Computed values

| Compound | Space group | Case | Functional | Remark | Highest zone-center phonon [cm-1] | measured |
|---|---|---|---|---|---|---|
| MgCdSTe | P3m1, No. 156 | uniaxially strained by -0.5% along [0001] | HSEsol | without LO-TO splitting | 355 | - |
| TaSe2 | R-3m, No. 166 | applied [1-100]–[11-20] shear of +3.38% | r²SCAN+D3(BJ) | without LO-TO splitting | 269 | - |
| As2S5 | Fdd2, No. 43 | - | r²SCAN | without LO-TO splitting | 507 | - |
| CsRbBr2F2 | I4mm, No. 107 | 4 GPa | PBEsol | without LO-TO splitting | 319 | - |
| Mg2Y3Hf | P4/mmm | - | HSE06 | without LO-TO splitting | 225 | - |
| BaMg2As2O8 | R-3, No. 148 | 6 GPa | PBEsol | without LO-TO splitting | 899 | - |
| Mg3Pt2Au | P4/mmm, No. 123 | (110)-plane biaxial strain: -0.75% | r²SCAN | without LO-TO splitting | 322 | - |
| MnCu2Al Heusler alloy | Fm-3m, No. 225 | - | PBEsol | without LO-TO splitting | 291 | - |
| In2Al2AsSb3 | Pmm2, No. 25 | cell parameters taken from In2Ga2AsSb3 | r²SCAN | without LO-TO splitting | 330 | - |
| SnHg2ZnTe4 | P-4m2, No. 115 | - | LDA | without LO-TO splitting | 175 | - |
| Y2C electride | R-3m, No. 166 | under biaxial strain of +1.6% in the (0001) plane, other dimensions fixed | LDA | without LO-TO splitting | 383 | - |
| IrPdO4 | Cmmm, No. 65 | - | r²SCAN | without LO-TO splitting | 726 | - |
| ordered Sn3.5Si2.5C | R3m, No. 160 | - | r²SCAN | without LO-TO splitting | 615 | - |
| MgZn5Te6 | P3m1, No. 156 | (10-10)-plane biaxial strain: -0.8% | r²SCAN | without LO-TO splitting | 293 | - |
| PbCd2Se3 | Imm2, No. 44 | - | PBEsol | without LO-TO splitting | 180 | - |
| alpha-N | Pa-3 | at 3 GPa | PBEsol+D3(BJ) | without LO-TO splitting | 2368 | N2 (Pa-3) at ambient pressure: highest zone-centre phonon = 2328 cm⁻¹ (Raman) |